Calculated properties

compound	symmetry	system	method	remark	result	observed
ZnPTe3	R-3	-	HSE03	-	calculated E_g^dir 1.162 eV	-
Zr9V4Rh	P6_3/mmc, #194	-	GGA-PBE	-	a-axis length 8.899 Å; c-axis lattice parameter 8.138 Å	-
ThGeTe	I4/mmm	-	r²SCAN	doubtful	density of electronic states g(E) within roughly 0.2 eV on either side of the Fermi level 0.136 states/eV per atom	-
hafnium carbide	P6_3mc, #186	-1.5% (0001) biaxial strain	PBE0@PBE	-	calculated E_g^dir 2.190 eV	-
face-centered cubic tungsten	-	-	WC	doubtful: the cell is unstable against strain in DFT	elastic stiffness c11 87.62 GPa; elastic stiffness c12 413.2 GPa; elastic stiffness c44 -107.8 GPa	-
GdBi	Fm-3m	+1.6% biaxial strain in the (111) plane	GGA-PBEsol	-	net magnetic moment μ 3.49 Bohr magnetons per atom	-
FeCo6	Cmcm	-	SevenNet-l3i5 (machine-learned potential)	-	formation energy from the elements 0.09 eV per atom	-
W3ReS2Se6	Pm, #6	-	GFN1-xTB (tight binding)	without LO-TO splitting	ω_max(Γ) 412 cm-1	-
tetragonal SrC2	I4/mmm	+3% uniaxial strain along [110], other dimensions held	PBEsol+D4	without LO-TO splitting	ω_max(Γ) 1865 cm-1	unstrained SrC2 (I4/mmm): highest zone-centre phonon 1850 cm⁻¹ (powder)
anti-Ruddlesden-Popper Sr4Sb2O	-	-	MACE-MPA-0 (machine-learned potential)	-	G_VRH 26.60 GPa; VRH Young's modulus 65.66 GPa; elastic stiffness c11 81.15 GPa; elastic stiffness c12 19.93 GPa; elastic stiffness c13 22.47 GPa; elastic stiffness c33 78.48 GPa	-
Au5Sn	R32	-	MACE-MPA-0 (machine-learned potential)	-	formation energy from the elements -0.03 eV per atom	formation enthalpy -34.8 kJ/mol (ζ′, hcp)
InGaO3	R-3	+3.6% biaxial strain in the (0001) plane	LDA	-	calculated E_g^dir 1.401 eV	unstrained InGaO3 (β-Ga2O3 type, C2/m): band gap 3.3 eV (approximate)